Calculated properties

1. alpha-Ta, uniaxially strained by +0.8% along [110]: DFT (PBE) volume 18 Å³/atom; vs experimental value: unstrained Ta (Im-3m): volume = 18.01 Å³/atom (diffraction)
2. SrFI (space group P4/nmm): r2SCAN meta-GGA volume 28 Å³/atom